Task: estimate the rev-vdW-DF2 result for 1T-TiS2 in P-3m1, No. 164.
Answer: volume 18.8 Å³/atom
In the lab, TiS2 (P-3m1) shows a volume of 19.14 Å³/atom (diffraction).

Task: estimate the r2SCAN meta-GGA result for tetragonal Zr5TcZn4 intermetallic in P4/mmm, No. 123.
Answer: volume 18.3 Å³/atom

Q: What does r2SCAN+rVV10 give for rhombohedral CrBr3 (chromium bromide) in R-3, No. 148?
A: The volume is 26.5 Å³/atom.
Experiment gives it a volume of 25.74 Å³/atom (diffraction).

Q: What does r2SCAN meta-GGA give for monoclinic Zn15PtO12S4 in Cm, No. 8?
A: The volume is 13.6 Å³/atom.

Q: What does HSE06 hybrid DFT give for Ag16BiGa7B8S32 in I-4?
A: The volume is 19.3 Å³/atom.

Q: What does HSE06 hybrid DFT give for Ba3SrN2F2 in Cm?
A: The volume is 22.0 Å³/atom.

Task: estimate the r2SCAN+rVV10 result for monoclinic Hg3TeSe2 in Cc, No. 9.
Answer: volume 30.8 Å³/atom

Task: estimate the r2SCAN meta-GGA result for trigonal Mg2Mn2Ta2O9 (magnesium manganese tantalum oxide) in P-3c1, No. 165.
Answer: volume 11.2 Å³/atom

Task: estimate the HSE06 hybrid DFT result for CuInSeS in Cc.
Answer: volume 23.1 Å³/atom

Q: What does r2SCAN+U give for LiLa2RuO6 in P21/c?
A: The volume is 12.3 Å³/atom.
In the lab, LiLa2RuO6 (P21/c) shows a volume of 12.20 Å³/atom (diffraction).

Task: estimate the r2SCAN+rVV10 result for InAlS3 in P61.
Answer: volume 23.2 Å³/atom

Task: estimate the r2SCAN meta-GGA result for triclinic Na6ScNb3Si6O24 in P1, No. 1.
Answer: volume 12.8 Å³/atom

Q: What does r2SCAN+rVV10 give for monoclinic MnVTe3 (manganese vanadium telluride) in P21/m, No. 11?
A: The volume is 25.4 Å³/atom.

Q: What does r2SCAN meta-GGA give for rhombohedral AlTa11N12 (aluminum tantalum nitride) in R32, No. 155?
A: The volume is 10.7 Å³/atom.

Task: estimate the r2SCAN meta-GGA result for orthorhombic Nb6V3Ni3C2 (niobium vanadium nickel carbide) in Imm2, No. 44.
Answer: volume 13.6 Å³/atom

Task: estimate the r2SCAN meta-GGA result for hexagonal AcPt2Al intermetallic in P63/mmc, No. 194.
Answer: volume 22.2 Å³/atom